[PET-OMat-S (machine-learned potential)] molybdenum arsenide Mo2As3 [C2/m, No. 12]: volume = 18 Å³/atom
[DFT (LDA)] Sc-Cu-Ga compound ScCu3Ga2 [P63/mmc, No. 194], H_{i} (q = 0), periodic cell with 36 atoms: density of states within about 0.4 eV of the Fermi level = 0.354 states/eV per atom
[DFT-PBEsol] PbBrI [Pnma, No. 62], (010)-oriented surface, 11.2 Å thin film: ionization energy = 6.6 eV
[BLYP] zircon-type ScVO4 [I41/amd], (110) surface, 12.0 Å film: calculated band gap = 2.6 eV; vs measured: bulk ScVO4 (I41/amd): optical gap = 3.49 eV (77 K, lowest band of the luminescence excitation spectrum)
[BEEF-vdW] mercury zinc sulfide HgZn2S3 [Fdd2, No. 43] (remark: doubtful: it includes the strain energy of another functional's geometry): formation energy = -0.6 eV/atom
[DFT-PBEsol] V-Ni compound V2Ni13 [P-1, No. 2]: elastic Debye temperature = 510.2 K
[r2SCAN+SOC] La5P4Sb [C2/m], neutral La vacancy (next to 6 P), 30-atom cell: density of states within about 0.4 eV of the Fermi level = 0.510 states/eV per atom
[DFT-PBEsol] Ti-Ni-Al compound Ti2NiAl3, film with its surfaces parallel to the (10-10) planes, slab thickness of about 9 Å, indexed in the ordered cell, Al atoms nearest the surface replaced with Cu: density of states within about 0.2 eV of the Fermi level = 0.957 states/eV per atom, spin polarisation near the Fermi level = -9.39 %, largest spin moment on one atom = 0.461 μB
[PBEsol+DMFT] CuMnGaSeS2 [P1, No. 1] (remark: not the ground state): largest lasting moment of a d shell in the paramagnet = 4.737 μB, largest instantaneous moment of a d shell = 4.766 μB
[HSE03] CoPd2PtNi8B4 [Cm, No. 8] (remark: doubtful: it includes the strain energy of another functional's geometry): energy of mixing from PdPtNi4B2 and CoPdNi4B2 in the Amm2 structure = -11.87 meV/atom
[DFT (r2SCAN)] iron cobalt sulfide FeCo2S4 [I41/amd, No. 141]: density of states within about 0.4 eV of the Fermi level = 0.735 states/eV per atom
[DFT (r2SCAN)] Mg-Ir-Cu compound Mg3Ir2Cu [C2/m, No. 12], Ag_{Ir}, 1/8 substitution: substitution energy = 0.5 eV
[hybrid DFT (HSE06)] WTi2IrO8 [Cmm2], neutral O vacancy (site 4 of 4), 24-atom cell: density of states within about 0.4 eV of the Fermi level = 0.031 states/eV per atom
[SG4] nickel gold tin antimonide NiAuSnSb, film with its surfaces parallel to the (11-20) planes, slab thickness of about 10 Å, indexed in the ordered cell, Sn atoms nearest the surface replaced with Pb: work function = 4.2 eV
[DFT (r2SCAN)] potassium cadmium chloride K2CdCl4 [C2/m, No. 12], (100)-oriented surface, 11.5 Å thin film: electron affinity = 2.1 eV
[DFT-PBEsol] strontium silver copper arsenide Sr2AgCu3As4 [C222, No. 21], Au_{Cu} (4-fold site), 1/9 substitution: substitution energy = -0.1 eV